Simulation summary

Crystal, Space group, Case, Method, Result, experimental value
rhombohedral Mn6TeSe5, R32, -, GGA-PBEsol, largest spin moment on one atom 4.436 μB, -
monoclinic CrPS4, C2/m, -0.75% biaxial strain in the (001) plane, rev-vdW-DF2, "largest spin moment on one atom 2.763 μB; energy relative to the unstrained cell 0.956 meV/atom; mean in-plane stress, positive in tension -0.938 GPa", "unstrained CrPS4 (C2/m): ordered moment 2.8 μB (for Cr, 3 K, neutron powder diffraction)"
monoclinic Na2CrF5, C2/c, -, PBE+U, largest spin moment on one atom 2.910 μB, -
MnP-type FeP, Pnma, -, PW91, largest spin moment on one atom 0.599 μB, "ordered moment 0.41 μB (MnP type, for Fe, double-helix order)"